Crystal; Symmetry; Case; observed; Theory; Remark; Result
Sn₂ZnO₂Cl₂; C2/m; -; -; r2SCAN+rVV10; -; formation energy -1.5 eV/atom
monoclinic AlNbO₄; C2/m; -0.8% [010] uniaxial strain; -; r2SCAN meta-GGA; -; "hole mass (harmonic mean over directions) 2.893 m_e; energy relative to the unstrained cell 0.738 meV/atom; uniaxial stress, positive in tension -2.326 GPa"
Sn₃SiS₄Se₄; P2/m; cell parameters taken from Sn₃GeS₄Se₄; -; GW (G0W0 from r2SCAN); -; calculated smallest direct gap 1.885 eV
Cs₂LaInI₆; P4/mmm; -; -; MACE-MPA-0 (machine-learned potential); -; formation energy -1.4 eV/atom
NiPdIn₂; Pmm2; biaxial ε∥ = +0.5%, (001) plane; -; r2SCAN meta-GGA; -; "longest distance from Ni to its first shell of neighbours 3.230 Å; strain normal to the (001) plane -0.519 %"
β-SnS; Cmcm; biaxial ε∥ = +2%, (001) plane; unstrained SnS (Pnma): volume = 24.31 Å³/atom (diffraction); r2SCAN meta-GGA; -; volume 25 Å³/atom
BiS₂; C2/m; -; -; HSE06 hybrid DFT; -; "shortest distance from S to its first shell of neighbours 2.049 Å; longest distance from S to its first shell of neighbours 2.821 Å"
MgAl2SiO6; R3; -; -; DFT (PBEsol); -; calculated band gap 5.8 eV
MgZnGaAl₂; I4mm; -; -; DFT (PBEsol); without LO-TO splitting; highest zone-center phonon frequency 310 cm-1
Ag₂C₂N₂TeSe; P3m1; -; -; r2SCAN meta-GGA; -; formation energy 0.3 eV/atom
C6Cl4O2; P21/c; +0.75% biaxial strain in the (001) plane; -; DSH; -; calculated smallest direct gap 4.451 eV
Sb2InSn; P4/mmm; -1% biaxial strain in the (001) plane; -; r2SCAN meta-GGA; -; "lattice constant a 4.271 Å; lattice constant c 6.145 Å; density 7.068 g/cm³; mean distance to the nearest neighbour 3.020 Å; shortest distance from In to its first shell of neighbours 3.020 Å; longest distance from In to its first shell of neighbours 3.072 Å"
BaCdAsF; P4/nmm; +0.75% [001] uniaxial strain; -; DFT-LDA; -; volume 22 Å³/atom
YFe₂GeP; I4mm; -1.2% [110] uniaxial strain; -; PBEsol+DMFT; -; "largest lasting moment of a d shell in the paramagnet 0.213 μB; largest instantaneous moment of a d shell 1.692 μB; mass enhancement of the quasiparticles 1.312"
BaTa₃O₈; C2/m; -; -; BEEF-vdW; -; density of states within about 0.4 eV of the Fermi level 0.412 states/eV per atom
InCuO; R3̄m; -; -; MACE-MPA-0 (machine-learned potential); doubtful: it relaxed to a cell whose proportions differ from the given one's by over 8%; bulk modulus 55 GPa